Calculated properties

## LaScSe3 (lanthanum scandium selenide) (No. 62)
HSE06 results
ΔE_f: -2.10 eV atom⁻¹

## Ta2CSe2 (P-3m1)
vdW-DF-cx results
ΔE_f: -0.86 eV atom⁻¹

## CaRuO4 (calcium ruthenium oxide) (No. 88)
r2SCAN results
highest magnetic moment on any atom: 0.79 μB
μ_0M_s: 0.00 T
energy change from FM to the most stable non-FM ordering: -12 meV per magnetic atom

## Ag2SnSe3 (silver tin selenide) (No. 9)
r2SCAN+rVV10 results
shear modulus of elasticity: 11 GPa
Young's modulus: 29 GPa

## GeAs2-type silicon diphosphide
r2SCAN+rVV10 results
volume per atom: 20.7 Å³/atom
expt.: SiP2 (Pa-3): volume 15.36 Å³/atom (diffraction)

## LiScO2 (I41/amd)
r2SCAN results
theoretical density: 3.44 g/cm³
formation energy ΔE_cp relative to the most competing phases: -67 meV per atom
E_coh per atom: 6.07 eV atom⁻¹

## Hf2ZrN4 (Pnma)
HSE06 results
calculated VBM–CBM gap: 0.58 eV

## rutile tin dioxide
the study of doping limits (r2SCAN, against HSE06's band edges) results
E_C − E_F at the n-type doping limit: -2.52 eV
lowest Fermi level attainable by p-type doping, referenced to the VBM: 0.58 eV
lower of the n-type and p-type doping limits: -2.52 eV

## Na3LuF6 (R3)
r2SCAN0 results
calculated VBM–CBM gap: 9.86 eV

## Ca4Zr4Ge7RuO28 (No. 1)
r2SCAN results
bulk modulus K: 121 GPa

## FeCrO3 (R-3)
r2SCAN+U results
volume per atom: 9.9 Å³/atom

## SrCd3O4 (strontium cadmium oxide) (No. 65)
the study of doping limits (r2SCAN, against HSE06's band edges) results
E_C − E_F at the n-type doping limit: -1.409 eV

## intermetallic Ca3NiSn3 (No. 12)
r2SCAN results
bulk modulus K: 51 GPa

## thortveitite-type zinc pyrovanadate(021)
r2SCAN results
specific surface energy: 0.55 J/m^2

## KLaTe4 (potassium lanthanum telluride) (No. 125)
HSE06 results
calculated VBM–CBM gap: 1.01 eV

## Ca3Al2O6 (tricalcium aluminate) (No. 148), (11-20) face
r2SCAN results
specific surface energy: 1.31 J/m^2

## intermetallic Ta4NbV3 (No. 47)
r2SCAN results
highest magnetic moment on any atom: 1.45 μB
μ_0M_s: 0.00 T
magnitude of the spin polarization at the Fermi level: 0.00 %

## Zn2BeO3 (zinc beryllium oxide) (No. 36)
G0W0 with spin-orbit coupling results
calculated VBM–CBM gap: 4.68 eV

## Zr2CAs (No. 194)
r2SCAN results
ΔE_f: -1.14 eV atom⁻¹

## Y2IrO6 (yttrium iridium oxide) (No. 14)
r2SCAN results
theoretical density: 6.60 g/cm³
E_coh per atom: 6.07 eV atom⁻¹

## EuZn2Sb2 (P-3m1), (10-12) surface
r2SCAN+rVV10 results
specific surface energy: 0.64 J/m^2

## NaBa4Al2B8O18Cl3 (No. 102)
an estimate of Ce³⁺'s light (PBEsol ΔSCF and a learned potential's force constants, scaled to measurement) results
estimated Ce³⁺ 5d→4f emission energy: 3.68 eV

## intermetallic ScCoAl(021) (No. 63)
r2SCAN results
electron work function: 3.47 eV

## Sr8Y3Cu8Nb4O29(BO3) (No. 1)
r2SCAN+U results
volume per atom: 12.4 Å³/atom